## ZnN6 [P1, No. 1]
DFT-HSE06 results
computed largest energy gap near the Fermi level: 5.259 eV
computed energy gap between occupied and unoccupied states: 5.259 eV

## Tl2Cr2PbO8 [R-3m, No. 166], neutral Cr-on-Tl antisite defect (Cr_Tl), cell size N_atoms = 26
DD-RSH-CAM results
computed largest energy gap near the Fermi level: 2.199 eV
computed energy gap between occupied and unoccupied states: 2.199 eV
total spin moment per cell: 5 μ_B
highest spin moment of any atom: 2.407 μ_B

## Ga3As2Sb [P-4m2, No. 115], Te incorporated on the Sb sublattice (Te_Sb), substituted fraction x = 1/4
DFT-HSE06 results
computed largest energy gap near the Fermi level: 0.587 eV
computed energy gap between occupied and unoccupied states: 0.000 eV

## AsS2 [P21], Fe substituting for S (site 4 of 8), 1 in 16
DFT-HSE06 results
computed largest energy gap near the Fermi level: 1.153 eV
computed energy gap between occupied and unoccupied states: 1.153 eV
total spin moment per cell: 2 μ_B
highest spin moment of any atom: 2.692 μ_B

## BaCa2As2O8 [R-3, No. 148], neutral vacancy on the As sublattice (V_As), cell size N_atoms = 26
SCAN+rVV10 results
remark: doubtful: the cell, or its vacuum, may be too small for this result
computed largest energy gap near the Fermi level: 2.046 eV
computed energy gap between occupied and unoccupied states: 1.595 eV

## YCuOSe [P4/nmm], Ni substituting for Cu, 1 in 8
DFT-HSE06 results
remark: doubtful
computed largest energy gap near the Fermi level: 2.191 eV
experimental value: undoped YCuOSe (P4/nmm): optical gap 2.58 eV (polycrystal, bulk)

## In2Ga3AlN6 [R3, No. 146], neutral Ga-on-In antisite defect (Ga_In) (site 1 of 2), cell size N_atoms = 24
DFT-HSE06 results
computed largest energy gap near the Fermi level: 2.550 eV
computed energy gap between occupied and unoccupied states: 2.550 eV

## GaAl6P4As3 [R3m, No. 160], neutral H interstitial (H_i), cell size N_atoms = 42
DFT-r2SCAN results
remark: doubtful
computed largest energy gap near the Fermi level: 1.148 eV

## K3Cu3As2 [R-3m, No. 166]
MVS results
computed largest energy gap near the Fermi level: 1.602 eV
computed energy gap between occupied and unoccupied states: 1.602 eV

## brownmillerite C2A
PBEsol+U results
computed largest energy gap near the Fermi level: 3.692 eV
computed energy gap between occupied and unoccupied states: 3.692 eV

## wurtzite-stannite Cu2HgSiS4, Nb incorporated on the Si sublattice (Nb_Si), substituted fraction x = 1/4
DFT-HSE06 results
remark: doubtful
computed largest energy gap near the Fermi level: 0.930 eV

## Ga2SSeTe [Cm, No. 8]
DFT (LDA) results
computed largest energy gap near the Fermi level: 0.362 eV
computed energy gap between occupied and unoccupied states: 0.362 eV

## β-Y2Si2O7 [C2/m]
DSH results
computed largest energy gap near the Fermi level: 8.547 eV
computed energy gap between occupied and unoccupied states: 8.547 eV

## ZrSn2Se6 [P-3m1], neutral Zr vacancy, 36-atom cell
RS-DDH results
computed largest energy gap near the Fermi level: 0.406 eV
computed energy gap between occupied and unoccupied states: 0.063 eV

## ReCl2Br2 [Immm]
HSE06+D3(BJ) results
computed largest energy gap near the Fermi level: 2.150 eV
computed energy gap between occupied and unoccupied states: 2.150 eV
highest spin moment of any atom: 1.382 μ_B

## kesterite Cu2ZnSnSe4 [I-4], Ir substituting for Sn, 12.5% Ir
PBE0-1/3 results
remark: doubtful: the cells may be in different spin or electronic states, so their differences needn't come from the stated change
computed largest energy gap near the Fermi level: 1.254 eV
experimental value: undoped Cu2ZnSnSe4 (kesterite, I-4): band gap 1.0 eV (approximate value)

## C3A (Ca3Al2O6) [I4/mmm, No. 139], Se incorporated on the O sublattice (Se_O) (next to 1 Al), substituted fraction x = 1/30
DFT-HSE06 results
computed largest energy gap near the Fermi level: 4.214 eV
computed energy gap between occupied and unoccupied states: 4.214 eV

## beta-calcium tetraborate, Mg incorporated on the Ca sublattice (Mg_Ca), substituted fraction x = 1/4
DFT-PBEsol results
computed largest energy gap near the Fermi level: 5.334 eV
computed energy gap between occupied and unoccupied states: 5.334 eV

## ThCdNAs [R-3m, No. 166], C incorporated on the N sublattice (C_N), substituted fraction x = 1/8
DFT-HSE06 results
computed largest energy gap near the Fermi level: 1.120 eV
computed energy gap between occupied and unoccupied states: 0.000 eV

## Ga5AlSb6 [Pm]
DFT-HSE06 results
computed largest energy gap near the Fermi level: 0.914 eV
computed energy gap between occupied and unoccupied states: 0.914 eV

## ilmenite-type zinc metatitanate [R-3, No. 148], Ge incorporated on the O sublattice (Ge_O), substituted fraction x = 1/24
DFT-PBEsol results
remark: doubtful: the cells may differ in a second way, such as a distortion that only some of them made, so their differences needn't come from the stated change
computed largest energy gap near the Fermi level: 1.740 eV
computed energy gap between occupied and unoccupied states: 0.610 eV
experimental value: undoped ZnTiO3 (R-3): band gap 3.06 eV

## wurtzite boron nitride, Sb incorporated on the B sublattice (Sb_B), substituted fraction x = 1/24
LMBJ results
computed largest energy gap near the Fermi level: 4.071 eV
computed energy gap between occupied and unoccupied states: 1.618 eV
experimental value: undoped BN (hexagonal, P63/mmc): band gap 6.4 eV (approximate)

## Na3TeH [P63/mmc, No. 194]
RS-DDH results
computed largest energy gap near the Fermi level: 3.826 eV
computed energy gap between occupied and unoccupied states: 3.826 eV

## LiBi4Nb3O14 [C2/c, No. 15], neutral vacancy on the O sublattice (V_O) (site 3 of 7), cell size N_atoms = 44
vdW-DF3-opt1 results
computed largest energy gap near the Fermi level: 1.673 eV
computed energy gap between occupied and unoccupied states: 0.747 eV
experimental value: undoped LiBi4Nb3O14 (C2/c): band gap 3.0 eV

## magnesium disulfate (MgS2O7) [P-1, No. 2]
evGW0@PBEsol results
computed largest energy gap near the Fermi level: 9.932 eV
computed energy gap between occupied and unoccupied states: 9.932 eV

## strontium zincate (SrZnO2) [P3121, No. 152], neutral vacancy on the Sr sublattice (V_Sr), cell size N_atoms = 36
r2SCAN+D3(BJ)-ATM results
computed largest energy gap near the Fermi level: 2.734 eV
computed energy gap between occupied and unoccupied states: 0.000 eV
experimental value: SrZnO2 (Pnma): band gap 3.95 eV (nanostructure, optical absorption edge)

## CdZn5SSe5 [P3m1, No. 156], neutral vacancy on the Se sublattice (V_Se) (site 5 of 5), cell size N_atoms = 36
HSEsol results
computed largest energy gap near the Fermi level: 2.074 eV
computed energy gap between occupied and unoccupied states: 2.074 eV

## rubidium hexabromotellurate(IV) (Rb2TeBr6) [I4/m, No. 87], S incorporated on the Br sublattice (S_Br) (1-fold site), substituted fraction x = 1/24
DFT-PBEsol results
remark: doubtful: the moment doesn't fit the electron count, so bands are partly filled on this k-mesh
computed largest energy gap near the Fermi level: 1.654 eV
computed energy gap between occupied and unoccupied states: 0.000 eV
experimental value: undoped Rb2TeBr6 (Fm-3m): optical gap 2.07 eV (powder, UV-visible absorption edge)

## Zn2OSe [I-42d, No. 122], As incorporated on the Se sublattice (As_Se), substituted fraction x = 1/8
DFT-HSE06 results
remark: doubtful
computed largest energy gap near the Fermi level: 0.708 eV

## In6Se5S [P3m1], Ga substituting for In (site 2 of 6), 1 in 18
HSE06+D3(BJ) results
computed largest energy gap near the Fermi level: 1.204 eV
computed energy gap between occupied and unoccupied states: 1.204 eV

## In2Ga2Al3N7 [R3m]
DD-RSH-CAM results
computed largest energy gap near the Fermi level: 2.292 eV
computed energy gap between occupied and unoccupied states: 2.292 eV

## CdAl4P4Se [R3m, No. 160], neutral native Al interstitial (Al_i), cell size N_atoms = 40
DFT-HSE06 results
computed largest energy gap near the Fermi level: 0.700 eV
computed energy gap between occupied and unoccupied states: 0.000 eV